compound  space group  case  method  remark  result  expt.
La4Pt2CuAg5  Fmm2  -  r2SCAN  -  average DOS within approximately ±0.4 eV of the Fermi level 0.646 states/eV per atom; highest phonon frequency at q = 0 for the cell used in the calculation 180.7 cm⁻¹  -
CsRbPdCuCl6  I-4m2, tetragonal  -  HSE06  -  average DOS within approximately ±0.4 eV of the Fermi level 0.214 states/eV per atom; highest phonon frequency at q = 0 for the cell used in the calculation 344.1 cm⁻¹  -
TaNbCo6Al4  I4/mmm  -0.75% biaxial strain in the (001) plane  r2SCAN  -  average DOS within approximately ±0.4 eV of the Fermi level 0.479 states/eV per atom; elastic strain energy 1.698 meV per atom; mean in-plane normal stress in the tension-positive convention -2.896 GPa  -
TaNi2  I4/mmm  -  HSE06  -  average DOS within approximately ±0.4 eV of the Fermi level 0.298 states/eV per atom; highest phonon frequency at q = 0 for the cell used in the calculation 266.8 cm⁻¹  -
ZnLa2N2  I4/mmm, tetragonal  -  PBEsol  -  average DOS within approximately ±0.4 eV of the Fermi level 0.356 states/eV per atom; highest phonon frequency at q = 0 for the cell used in the calculation 518.1 cm⁻¹  -
Sc3ZrTi2Co6  Cmmm, orthorhombic  -  PBEsol  -  average DOS within approximately ±0.4 eV of the Fermi level 0.778 states/eV per atom; degree of spin polarisation around EF 8.79 %; Voigt–Reuss–Hill shear modulus 61.30 GPa; VRH Young's modulus 160.7 GPa; highest phonon frequency at q = 0 for the cell used in the calculation 306.0 cm⁻¹; highest spin moment of any atom 0.643 μ_B  -
WNb4  P-1  -  PBEsol  -  average DOS within approximately ±0.4 eV of the Fermi level 1.151 states/eV per atom  -
Ca2YLuCo4Ge4  C2/m, monoclinic  -  r2SCAN  -  average DOS within approximately ±0.4 eV of the Fermi level 0.755 states/eV per atom; highest phonon frequency at q = 0 for the cell used in the calculation 253.4 cm⁻¹  -
TaNb2Mo2Rh  I4mm, tetragonal  at 4 GPa  LDA  -  average DOS within approximately ±0.4 eV of the Fermi level 0.697 states/eV per atom  -
IrCo2Al2Ga  I4/mmm, tetragonal  -  HSE06  -  average DOS within approximately ±0.4 eV of the Fermi level 0.294 states/eV per atom; degree of spin polarisation around EF -15.69 %; highest spin moment of any atom 1.054 μ_B  -
HfTa3In8  I4/mmm  -  HSE03  -  average DOS within approximately ±0.4 eV of the Fermi level 0.382 states/eV per atom  -
TaRu3AlZn  I4/mmm, tetragonal  -  LDA  -  average DOS within approximately ±0.4 eV of the Fermi level 0.621 states/eV per atom  -
Zr4Te3S  Pm, monoclinic  -  r2SCAN  -  average DOS within approximately ±0.4 eV of the Fermi level 0.415 states/eV per atom; highest phonon frequency at q = 0 for the cell used in the calculation 272.0 cm⁻¹  -
AgGeSiAs2P  P1, triclinic  -  r2SCAN  -  average DOS within approximately ±0.4 eV of the Fermi level 0.156 states/eV per atom; highest phonon frequency at q = 0 for the cell used in the calculation 402.5 cm⁻¹; ΔH_mix relative to AgGeSiP3 (Cm) and AgGeSiAs3 (Cm) 10.34 meV per atom  -
MnFeCoNi  I-4m2, tetragonal  -  HSE06  doubtful: it relaxed to a cell whose proportions differ from the given one's by over 8%  average DOS within approximately ±0.4 eV of the Fermi level 0.376 states/eV per atom; degree of spin polarisation around EF -42.02 %; highest spin moment of any atom 3.917 μ_B; ΔH_mix relative to Mn2CoNi (I-4m2) and Fe2CoNi (I-4m2) -1.013 meV per atom  -
MgNi3Sc4  Im-3m, cubic  -  HSE06  -  average DOS within approximately ±0.4 eV of the Fermi level 0.466 states/eV per atom  -
PdTeI2  P2_1/m, monoclinic  -  r2SCAN+D3(BJ)  -  average DOS within approximately ±0.4 eV of the Fermi level 0.183 states/eV per atom  -
LaRh  P21/m  -  BLYP  -  average DOS within approximately ±0.4 eV of the Fermi level 0.500 states/eV per atom  -
NiSn4  Fmmm, orthorhombic  -  optPBE-vdW  -  average DOS within approximately ±0.4 eV of the Fermi level 0.507 states/eV per atom  -
MoNbS2Se2  Amm2  -  GFN1-xTB (tight binding)  doubtful: it relaxed to a cell whose proportions differ from the given one's by over 8%  average DOS within approximately ±0.4 eV of the Fermi level 0.637 states/eV per atom  -
La2Co5NiCu4  Cmmm, orthorhombic  -  WC  -  average DOS within approximately ±0.4 eV of the Fermi level 1.003 states/eV per atom; degree of spin polarisation around EF -57.53 %; highest spin moment of any atom 1.340 μ_B  -
Ag2CdSe4  I4_1/a, tetragonal  -  PBEsol  doubtful: the cell's symmetry or starting geometry may have kept it from a lower structure  average DOS within approximately ±0.4 eV of the Fermi level 0.360 states/eV per atom  -
TaV3S4Se4  P3m1, trigonal  -  rVV10+SOC  -  average DOS within approximately ±0.4 eV of the Fermi level 0.513 states/eV per atom; highest spin moment of any atom 0.931 μ_B; largest orbital moment magnitude on any atom 0.007 μ_B  -
pyrochlore Lu2V2O7  -  at 3 GPa  r2SCAN-L  -  average DOS within approximately ±0.4 eV of the Fermi level 0.288 states/eV per atom; degree of spin polarisation around EF 99.19 %; highest spin moment of any atom 0.984 μ_B  Lu2V2O7 (Fd-3m) at ambient pressure: ordered moment 0.97 μB (powder, for V, 5 K, SQUID saturation moment per V)
Zr6PtSb2  P-62m, hexagonal  -  r2SCAN  -  average DOS within approximately ±0.4 eV of the Fermi level 0.661 states/eV per atom  -
La6Sb2AsTe3  C2/m, monoclinic  -  r2SCAN  -  average DOS within approximately ±0.4 eV of the Fermi level 0.462 states/eV per atom; highest phonon frequency at q = 0 for the cell used in the calculation 154.1 cm⁻¹; ΔH_mix relative to La2AsTe (P4/mmm) and La2SbTe (P4/mmm) -1.305 meV per atom  -
SiS2F5  C2/m, monoclinic  -  MS-B86bl  -  average DOS within approximately ±0.4 eV of the Fermi level 0.139 states/eV per atom  -
SrCaN4  C2, monoclinic  -  r2SCAN+D4  -  average DOS within approximately ±0.4 eV of the Fermi level 0.450 states/eV per atom  -
TiTaCN  P31m, trigonal  -  SOGGA  -  average DOS within approximately ±0.4 eV of the Fermi level 0.427 states/eV per atom  -
Zr2HfNbSe8  C2/m, monoclinic  -  r2SCAN+rVV10  -  average DOS within approximately ±0.4 eV of the Fermi level 0.337 states/eV per atom  -
Co2VSi3  P-4m2, tetragonal  -  r2SCAN  -  average DOS within approximately ±0.4 eV of the Fermi level 0.431 states/eV per atom  -
Pb3Si11  I-4m2  -  optB88-vdW  -  average DOS within approximately ±0.4 eV of the Fermi level 0.124 states/eV per atom  -